{"compound": "HfTi2AlB", "space_group": "P4/mmm", "system": "on the lattice of HfTi2InB", "method": "PBEsol", "calculated energy band gap [eV]": 0.00}
{"compound": "C2 N1 Nb1 Ta2", "space_group": "#8", "method": "HISS", "calculated energy band gap [eV]": 0.00}
{"compound": "intermetallic RhCo2Sn", "space_group": "#123", "method": "HSEsol", "calculated energy band gap [eV]": 0.00}
{"compound": "LaLiZn2Al", "space_group": "Imm2", "system": "on the lattice of LaPdZn2Al", "method": "PBEsol", "calculated energy band gap [eV]": 0.00}
{"compound": "Ba2Ge3Sn", "space_group": "Pmm2", "method": "N12", "calculated energy band gap [eV]": 0.00}
{"compound": "Na6In2As3P", "space_group": "Cm", "method": "r²SCAN", "calculated energy band gap [eV]": 1.00}
{"compound": "indium gallium aluminum arsenide (InGaAlAs3)", "space_group": "#156", "system": "-3% axial strain in the [0001] direction", "method": "SCAN0", "calculated energy band gap [eV]": 1.78}
{"compound": "scandium indium aluminum nitride (ScInAl2N4)", "space_group": "#10", "system": "+2% biaxial strain in (001), no Poisson relaxation", "method": "HSE06", "calculated energy band gap [eV]": 3.09}
{"compound": "magnesium yttrium oxide (MgY3O)", "space_group": "#47", "method": "LDA", "calculated energy band gap [eV]": 0.00}
{"compound": "chalcopyrite ZnGeP2", "space_group": "I-42d", "system": "+1.12% shear strain between [100] and [001]", "method": "PBEsol", "calculated energy band gap [eV]": 1.04, "measured": "unstrained ZnGeP2 (I-42d): band gap 2.0 eV (single crystal, absorption edge and electroreflectance)"}
{"compound": "yttrium oxyselenide", "space_group": "#164", "method": "HSE06", "calculated energy band gap [eV]": 3.18}
{"compound": "magnesium calcium oxide (Mg3CaO4)", "space_group": "#47", "method": "mBJ", "calculated energy band gap [eV]": 6.17}